With WC, we obtain for zinc-blende ZnO a calculated minimum vertical band gap of 0.594 eV. In the lab, it shows a band gap of 3.27 eV (zinc blende). Calculations on a freestanding sheet of GaInS2 [#160] (layer count 3) with HSE06@PBE yield a calculated minimum vertical band gap of 1.959 eV. With DFT-PBE, we obtain for the Al3GaP2Sb2 (11-20) surface [#160] (film thickness 8.3 Å) a calculated minimum vertical band gap of 1.212 eV. Calculations on a (110)-oriented film of lead selenide (t ≈ 13 Å, outermost Pb atoms replaced with Sn) with HSE06@PBE yield a calculated minimum vertical band gap of 1.336 eV. Calculations on the ZnCd2STe2 (0 1 0) surface [#44] (film thickness 8.6 Å) with PBE0@PBE yield a calculated minimum vertical band gap of 2.534 eV. With DFT-PBEsol, we obtain for HgCdTe2 [#26] (remark: doubtful: the gap is so narrow that the bands may be crossed or inverted) a calculated minimum vertical band gap of 0.025 eV. With PBE0@PBE, we obtain for a sheet of YOI [P4/nmm] (1 layer) a calculated minimum vertical band gap of 5.854 eV. With DFT (LDA), we obtain for the In3P2As (11-20) surface [#156] (film thickness 4.3 Å) a calculated minimum vertical band gap of 1.701 eV. With HSE06@PBE, we obtain for AlGa2P3 [#44] a calculated minimum vertical band gap of 2.693 eV. With HSE06+D3(BJ), we obtain for GaInAs2 [#156] a calculated minimum vertical band gap of 0.161 eV. In experiments on Ga0.5In0.5As (alloy, F-43m), the band gap is 0.75 eV. Calculations on the (010) surface of GaAl3As3Sb [Cm] (8.1 Å film) with DFT (LDA) yield a calculated minimum vertical band gap of 1.224 eV. Calculations on the zinc-blende tin carbide (1 1 0) surface (H-terminated 10.8 Å slab) with HSE06@PBE yield a calculated minimum vertical band gap of 2.403 eV. Calculations on the zinc metastannate (0 0 1) surface [#12] (film thickness 17.4 Å) with HSE06@PBE yield a calculated minimum vertical band gap of 3.139 eV. As measured, bulk ZnSnO3 (R-3) has an optical gap of 3.7 eV (at an unstated temperature, by optical absorption). With PBE+D3(BJ), we obtain for quartz (silica) [#154] a calculated minimum vertical band gap of 5.854 eV. Experiment gives SiO2 (P42/mnm) an optical gap of 8.75 eV (single crystal, 290 K, optical absorption threshold). With HSE06@PBE, we obtain for a freestanding sheet of H3OF [#62] (layer count 2) a calculated minimum vertical band gap of 9.147 eV. Calculations on the MgS2 (11-20) surface [#166] (film thickness 3.9 Å) with DFT-PBEsol yield a calculated minimum vertical band gap of 1.942 eV.